Task: estimate the PET-OMat-S (machine-learned potential) result for Zn₄Hg₂S₅Se in P3m1.
Answer: softest optical mode frequency at q = 0 (negative if unstable) 16.94 1/cm

Q: What does hybrid DFT (HSE06) give for IrCo₅Ni in Cmcm?
A: The DOS within ~0.4 eV of EF is 0.424 states/eV per atom, the electron spin polarization in an energy window around EF is -39.02 % and the largest on-site spin moment is 2.178 μ_B.

Task: estimate the optB86b-vdW result for Sc5AuAg4 in P4/mmm.
Answer: DOS within ~0.2 eV of EF 0.876 states/eV per atom

Q: What does DFT (LDA) give for Ge₃SSe₅ in P31m (in the Pt₃SSe₅ lattice) (remark: doubtful: it relaxed to a cell whose proportions differ from the given one's by over 8%)?
A: The DOS within ~0.2 eV of EF is 0.386 states/eV per atom.

Q: What does DFT-PBEsol give for LaReIn₅ in P4/mmm?
A: The volume per atom is 24 Å^3/atom.

Q: What does hybrid DFT (HSE06) give for Cd₄HgSe₂Te₃ in R3m (+3.6% uniaxial deformation along [112̄0], cell otherwise fixed)?
A: The average nearest-neighbour interatomic distance is 2.758 Å, the min. Cd–1NN distance is 2.684 Å and the maximum first-shell Cd–neighbour separation r_max is 2.868 Å.

Task: estimate the r2SCAN+rVV10 result for PbGeTe₆ in P4/mmm (+2.4% (110) biaxial strain).
Answer: DOS within ~0.2 eV of EF 0.380 states/eV per atom and mean in-plane stress (negative in compression) 1.380 GPa

Task: estimate the DFT-PBEsol result for Zr₂PdAuGa₂ in P3̄m1 (38% unlike-species pairs, P3̄m1 ordering).
Answer: formation energy from the elements -0.7 eV atom⁻¹

Q: What does r2SCAN+D3(BJ) give for NS₂ in P4₂nm (at 2 gigapascals)?
A: The a-axis lattice constant is 10.82 Å, the lattice parameter c is 3.591 Å, the density is 2.470 g/cm³, the average nearest-neighbour interatomic distance is 1.671 Å, the min. N–1NN distance is 1.559 Å and the maximum first-shell N–neighbour separation r_max is 1.644 Å.
When NS2 (P42nm) at ambient pressure is measured, a = 11.25, c = 3.836 Å (single crystal, 278 K, X-ray diffraction). When NS2 (phase not stated) at ambient pressure is measured, the density is 2.21 g/cm³.

Q: What does DFT (r2SCAN) give for AgInGa₅ in P4/mmm (-1.2% (110) biaxial strain)?
A: The volume per atom is 20 Å^3/atom.

Q: What does DD-r2SCANH give for Ba2AlNbO6 in Fm-3m (+2% biaxial strain in the (111) plane, other dimensions held)?
A: The calculated lowest direct bandgap is 5.121 eV.

Q: What does DFT-PBEsol give for WAg₂Ni₂ in C2/m (-1% (001) biaxial strain)?
A: The DOS within ~0.2 eV of EF is 0.362 states/eV per atom, the elastic strain energy is 1.861 meV atom⁻¹ and the mean in-plane stress (negative in compression) is -2.001 GPa.

Q: What does hybrid DFT (HSE06) give for MgCdBe₂Te₄ in P3m1?
A: The volume per atom is 28 Å^3/atom.

Task: estimate the AM05 result for La₄Ni₆Au₂SiGe₇ in I4̄2m.
Answer: DOS within ~0.4 eV of EF 0.579 states/eV per atom

Q: What does DFT (r2SCAN) give for Ca3Y in P4/mmm?
A: The volume per atom is 40 Å^3/atom.

Q: What does DFT (r2SCAN) give for Mn₃FePdNi₃ in P4mm?
A: The DOS within ~0.2 eV of EF is 0.450 states/eV per atom, the electron spin polarization in an energy window around EF is -37.96 % and the largest on-site spin moment is 4.001 μ_B.

Task: estimate the DFT-PBEsol result for CeSn in Pm3̄m (remark: doubtful).
Answer: DOS within ~0.2 eV of EF 3.849 states/eV per atom and energy relative to the I41/amd phase 72.40 meV atom⁻¹

Task: estimate the DFT (r2SCAN) result for Y₃ZrRh₄ in P4/mmm (-2% (001) biaxial strain).
Answer: strain perpendicular to the (001) plane 2.048 %

Q: What does PET-OMAD-S (machine-learned potential) give for MgAuSb in F4̄3m (+1% (001) biaxial strain)?
A: The softest optical mode frequency at q = 0 (negative if unstable) is 118.2 1/cm.

Task: estimate the DFT (r2SCAN) result for Ga₄S₄SeTe in C2/m.
Answer: R(589 nm) 53.89 %, refractive index at 589 nm 3.203, optical extinction coefficient at a wavelength of 589 nm 3.181, refractive index at 193 nm 1.492 and optical extinction coefficient at a wavelength of 193 nm 2.105

Task: estimate the DFT (r2SCAN) result for Hg₄SSe₂Te in Pmm2 (at 2 gigapascals).
Answer: a-axis lattice constant 4.344 Å, lattice constant b 8.697 Å, lattice parameter c 6.136 Å, density 8.022 g/cm³, average nearest-neighbour interatomic distance 2.614 Å and mean distance between the mercury site and the 4 closest atoms 2.665 Å

Q: What does PET-OMat-S (machine-learned potential) give for MnCr₂GeS₆ in R3 (38% unlike-species pairs, R3 ordering)?
A: The elastic stiffness c44 is 56.01 GPa, the frequency of the highest optical mode at Γ in the computed cell is 329.7 1/cm, the total energy with respect to the R3 configuration with 100% unlike-atom pairs is -5.277 meV atom⁻¹, the Voigt-Reuss-Hill Poisson ratio ν_VRH is 0.176, the speed of sound (longitudinal, polycrystalline) is 5.485 km/s and the polycrystalline transverse sound velocity is 3.439 km/s.

Q: What does DFT-PBEsol give for Sr₂MgAl₃ in Cm?
A: The DOS within ~0.2 eV of EF is 0.489 states/eV per atom.

Q: What does PBEsol+DMFT give for iron(II) sulfide (FeS) in P6₃/mmc (in the VS lattice)?
A: The calculated energy gap is 0.0 eV.
When unstrained FeS (phase not stated) is measured, the band gap is 0.1 eV.

Q: What does LAK give for LaNa₂BiS₄ in P1̄ (uniaxial strain ε = -3% along [001])?
A: The calculated energy gap is 3.0 eV.

Q: What does DFT (r2SCAN) give for Zr3Mo5 in Im-3m?
A: The DOS within ~0.2 eV of EF is 1.246 states/eV per atom.

Q: What does PET-OMat-S (machine-learned potential) give for Fe2Ni in P-3m1 (-3% biaxial strain in the (11-20) plane, other dimensions held)?
A: The elastic strain energy is 25.15 meV atom⁻¹ and the mean in-plane stress (negative in compression) is -11.22 GPa.

Task: estimate the DFT (r2SCAN) result for lanthanum hexaboride (LaB₆) in Pm3̄m.
Answer: formation energy from the elements -0.6 eV atom⁻¹
Measurements on it find a formation enthalpy of -400.4 kJ/mol (298 K, solution calorimetry in Pt).

Task: estimate the DD-r2SCANH result for Pb₂MgSi₂O₇ in P4̄2₁m (in the Ca₂MgSi₂O₇ lattice).
Answer: calculated energy gap 4.7 eV

Q: What does DFT (r2SCAN) give for neptunium tribromide (NpBr₃) in P6₃/m (+1.6% (0001) biaxial strain)?
A: The volume per atom is 31 Å^3/atom.
Experimentally, unstrained NpBr3 (P63/m) has a volume of 29.73 Å³/atom (diffraction).

Q: What does DFT (LDA) give for TiMoSeTe₃ in P6̄m2 (remark: doubtful: it includes the strain energy of another functional's geometry)?
A: The formation energy from the elements is -0.5 eV atom⁻¹.

Task: estimate the SevenNet-l3i5 (machine-learned potential) result for Sr₃Pb₅O₈ in I4mm.
Answer: elastic stiffness c11 37.88 GPa, elastic stiffness c12 72.09 GPa, elastic stiffness c13 17.67 GPa, elastic stiffness c33 28.59 GPa and elastic stiffness c44 9.63 GPa